Computed values

formula	symmetry	system	functional	volume per atom [A^3/atom]	expt.
Ba2ScBiNb2O9	Cmmm	-	MACE-MPA-0 (machine-learned potential)	14.3	-
Mn$_{3}$CoSn$_{4}$	P4/mmm	-	PBEsol	16.7	-
CoPt5	Cmmm	-	N12	14.5	-
Fr$_{2}$HfH$_{6}$	P-3m1	-	PET-MAD-S 1.6 (machine-learned potential)	21.7	-
YScGaN$_{3}$	Imm2	at 7.5 GPa	LAK	11.8	-
FeNiAl2	P4/mmm	-	SCAN+rVV10	11.3	-
CoAsO$_{4}$	Pnc2	-	r²SCAN+rVV10	8.7	-
CIN	Pmmn	-	HSE06+D3	29.0	-
Mg$_{3}$Hg$_{5}$S$_{7}$Se	P3m1	-	PBEsol	24.8	-
C$_{3}$H$_{12}$GaN	R3m	at 6 GPa	r²SCAN+D4	7.1	C3H12GaN (R3m) at ambient pressure: volume = 9.78 Å³/atom (150 K, diffraction)
Zr$_{10}$CrW	P-1	-0.8% biaxial strain in the (001) plane	r2SCAN	21.4	-
Au$_{3}$Ni$_{4}$In$_{2}$	C2/m	+1% biaxial strain in the (001) plane	PET-OMAD-S (machine-learned potential)	14.6	-
PbBiSe2F	P4/nmm	-	r2SCAN	25.2	-
MgO	Fm-3m	-	SevenNet-l3i5 (machine-learned potential)	9.6	volume = 9.44 Å³/atom (diffraction)
Cu2HgPbS3Se	Cm	-	r2SCAN	23.0	-
MgAg$_{2}$MnO$_{4}$	P2/m	-1.5% biaxial strain in the (001) plane	HSE06	11.6	-